Calculated properties

According to GGA-PBEsol, BiSb3S6 (space group P21/m) has a B0 of 36 GPa. At the GGA-PBEsol level, NiAuZn3 (space group P2_1/m) shows a B0 of 140 GPa. According to PET-OMAD-S (machine-learned potential), CaNb2IrPt (space group Fmm2) has a B0 of 144 GPa. At the PET-MAD-S 1.6 (machine-learned potential) level, Mg4Au2Sn (space group R-3m) shows a B0 of 62 GPa. At the GGA-PBEsol level, Zr5Se4 (space group I4/m) shows a B0 of 84 GPa. At the SevenNet-l3i5 (machine-learned potential) level, Ba2Mg6Ge3 (space group P-62m) shows a B0 of 36 GPa. At the GGA-PBEsol level, NbBC (space group P-6m2) shows a B0 of 301 GPa. At the r²SCAN level, MgBeGe2P4 (space group I-4) shows a B0 of 81 GPa. According to SevenNet-0 (machine-learned potential), Sc2ZrCo3 (space group P4/mmm) has a B0 of 136 GPa. According to GGA-PBEsol, NiPtSi2 (space group Pmn2_1) has a B0 of 188 GPa. According to PET-OMat-S (machine-learned potential), SrCuBi (space group Cmcm) has a B0 of 40 GPa. At the PET-MAD-S 1.6 (machine-learned potential) level, La3InGe (space group Fmmm) shows a B0 of 54 GPa. According to GGA-PBEsol, Y4Ga2SnGe3 (space group Cm) has a B0 of 79 GPa. According to r²SCAN, Mn2Rh3Sb (space group P-3m1) has a B0 of 186 GPa. According to MACE-MPA-0 (machine-learned potential), Hf3Pd5 (space group P4/mmm) has a B0 of 154 GPa. According to GGA-PBEsol, YSn (space group P2_1/m) has a B0 of 72 GPa. At the MACE-MPA-0 (machine-learned potential) level, Ba2SiS4 (space group P2_1/m) shows a B0 of 30 GPa. At the PET-OMat-S (machine-learned potential) level, Zr5Ti3Au2Ag2 (space group Imm2) shows a B0 of 106 GPa. According to PET-OMat-S (machine-learned potential), Zr4TiPt (space group Amm2) has a B0 of 105 GPa. At the GGA-PBEsol level, CaAu2AgZn2 (space group P-3m1) shows a B0 of 76 GPa. According to GGA-PBEsol, Ba2In6Sn (space group P-3m1) has a B0 of 39 GPa. According to rigid-ion Morse (force field), CaMgSn2O6 (space group R3) has a B0 of 138 GPa. According to MACE-MPA-0 (machine-learned potential), Mo2Rh4CoNi (space group Ima2) has a B0 of 277 GPa. According to MACE-MPA-0 (machine-learned potential), FeGe (space group Pm-3m) has a B0 of 202 GPa. As measured, FeGe (cubic B20, P213) has a bulk modulus of 135 GPa (230 K, high-pressure synchrotron powder diffraction).